Task: estimate the r2SCAN result for alpha-aluminium trifluoride [R-3c] (temperature: 300).
Answer: phonon thermal conductivity along the c axis at 300 K from r2SCAN Boltzmann transport calculations 25.52 W m-1 K-1 and r2SCAN isotope effect P = (κ_pure − κ_nat)/κ_nat on the lattice thermal conductivity at 300 K 0 %
In the lab, AlF3 (phase not stated) shows a thermal conductivity of 0.31 W/(m K) (cross-plane, 0.194-0.544 um film on sapphire).

Q: What does r2SCAN+rVV10 give for CdZnSb4 [P41] (temperature: 300)?
A: The phonon thermal conductivity along the c axis at 300 K from r2SCAN Boltzmann transport calculations is 3.11 W m-1 K-1.

Q: What does r2SCAN give for Mg4ZrN4 [Cmcm] (temperature: 300)?
A: The phonon thermal conductivity along the c axis at 300 K from r2SCAN Boltzmann transport calculations is 21.98 W m-1 K-1.

Q: What does r2SCAN+rVV10 give for Ag2MgSnTe4 [I-4] (temperature: 300)?
A: The phonon thermal conductivity along the c axis at 300 K from r2SCAN Boltzmann transport calculations is 1.08 W m-1 K-1.

Task: estimate the r2SCAN+rVV10 result for MgAl2Te4 [Pmm2] (temperature: 300).
Answer: phonon thermal conductivity along the c axis at 300 K from r2SCAN Boltzmann transport calculations 2.68 W m-1 K-1

Task: estimate the r2SCAN result for MgAl2SiAs4 [I-4] (temperature: 300).
Answer: phonon thermal conductivity along the c axis at 300 K from r2SCAN Boltzmann transport calculations 32.31 W m-1 K-1

Q: What does r2SCAN give for LiZrPtIn [F-43m] (temperature: 300)?
A: The phonon thermal conductivity along the c axis at 300 K from r2SCAN Boltzmann transport calculations is 8.74 W m-1 K-1.

Task: estimate the r2SCAN result for 4H-carborundum (temperature: 300).
Answer: phonon thermal conductivity along the c axis at 300 K from r2SCAN Boltzmann transport calculations 334.70 W m-1 K-1
As measured, it has a thermal conductivity of 345 W/(m K) (4H, single crystal, along c, 300 K, semi-insulating).

Q: What does r2SCAN+rVV10 give for NiAs-type magnesium monosulfide (temperature: 300, grain: 20)?
A: The phonon thermal conductivity along the c axis at 300 K from r2SCAN Boltzmann transport calculations is 11.35 W m-1 K-1.

Task: estimate the r2SCAN+rVV10 result for Be4GeTe5 [P3m1] (temperature: 300).
Answer: phonon thermal conductivity along the c axis at 300 K from r2SCAN Boltzmann transport calculations 2.51 W m-1 K-1

Q: What does r2SCAN give for ZnSb2 [Pna2_1] (temperature: 300)?
A: The phonon thermal conductivity along the c axis at 300 K from r2SCAN Boltzmann transport calculations is 7.70 W m-1 K-1.

Task: estimate the r2SCAN result for HfSiO4 [I41/amd] (temperature: 300).
Answer: phonon thermal conductivity along the c axis at 300 K from r2SCAN Boltzmann transport calculations 22.16 W m-1 K-1 and ratio of lattice thermal conductivity to coefficient of linear thermal expansion at 300 K (r2SCAN) 7.23 MW/m
Experiment gives it a thermal conductivity of 11 W/(m K) (polycrystal, 295 K).

Task: estimate the r2SCAN+rVV10 result for MoB2Te4 [P-6m2] (temperature: 300).
Answer: phonon thermal conductivity along the c axis at 300 K from r2SCAN Boltzmann transport calculations 1.32 W m-1 K-1

Q: What does r2SCAN+rVV10 give for ScSiSe3 [R-3] (temperature: 300)?
A: The phonon thermal conductivity along the c axis at 300 K from r2SCAN Boltzmann transport calculations is 1.64 W m-1 K-1.

Task: estimate the r2SCAN result for Cs4Hg3ZnIn2Ga2Te12 [C2/c] (temperature: 300).
Answer: phonon thermal conductivity along the c axis at 300 K from r2SCAN Boltzmann transport calculations 0.16 W m-1 K-1

Task: estimate the r2SCAN result for Lu2Sc2C3 [I213] (temperature: 300).
Answer: phonon thermal conductivity along the c axis at 300 K from r2SCAN Boltzmann transport calculations 5.30 W m-1 K-1